1. SnPtSe3S, nanosheet: DFT-PBE formation energy -0.37 eV/atom
2. wurtzite boron phosphide: DFT-r2SCAN (remark: doubtful: it includes the strain energy of another functional's geometry) formation energy -0.48 eV/atom [experiment: BP (F-43m): formation enthalpy = -115.5 kJ/mol (298 K, fluorine combustion calorimetry)]
3. BaSrTi2O6 (space group P4/mmm): SevenNet-0 (machine-learned potential) formation energy -3.15 eV/atom
4. MoW5 (space group Cmmm): MACE-MPA-0 (machine-learned potential) formation energy 0.00 eV/atom
5. AuCuSn2 (space group P3m1): DFT-PBE formation energy -0.12 eV/atom
6. Mg3ZnO4 (space group P3m1): DFT (LDA) formation energy -2.66 eV/atom
7. Sb2Se2Te (space group R3m), nanosheet, 1-layer: PET-OMat-S+D3(BJ) (machine-learned potential) formation energy -0.16 eV/atom
8. ordered MgSn0.5Ge0.5N2 (space group Pc): SevenNet-0 (machine-learned potential) formation energy -0.51 eV/atom
9. In4TeSeS2 (space group P3m1): PET-OMat-S+D3(BJ) (machine-learned potential) formation energy -0.47 eV/atom
10. TiSnSi2O8 (space group P3m1): DFT-PBE (remark: doubtful: it includes the strain energy of another functional's geometry) formation energy -2.45 eV/atom
11. AlInGaAs3 (space group Cc): revPBE+D3(BJ) (remark: doubtful: it includes the strain energy of another functional's geometry) formation energy -0.23 eV/atom
12. L12 HfRh3: DFT-PBE formation energy -0.74 eV/atom